DFT-HSE06 predicts that the orthorhombic GaN3Sc2(100) surface [#36] (5.4 Å film) has a theoretical E_gap of 1.89 eV. rev-vdW-DF2 gives a 2D form of rucklidgeite (Bi2PbTe4) (2 layers) a theoretical E_gap of 0.58 eV. When Bi2PbTe4 (R-3m) is measured, the band gap is 0.23 eV (an indirect gap, at 17 K, by angle-resolved photoemission, on a single crystal). DFT-HSE06 gives rhombohedral Al4AsP2Sb [#160] a theoretical E_gap of 0.98 eV. DFT-PBE predicts that tetragonal HfK2Li2N4Ti [#121] has a theoretical E_gap of 2.00 eV. HSE06+D3(BJ) predicts that the rhombohedral AlAs2Ga3P2(11-20) surface [#160] (9.8 Å film) has a theoretical E_gap of 1.47 eV. PBE+D3(BJ) predicts that the monoclinic GaLuO3(001) surface [#12] (6.0 Å film) has a theoretical E_gap of 2.02 eV. HSE03 gives a 2D form of ordered Mg0.5Zn0.5Cl2 a theoretical E_gap of 6.00 eV. DFT-PBEsol predicts that orthorhombic CdO4SnZn [#51] has a theoretical E_gap of 0.34 eV.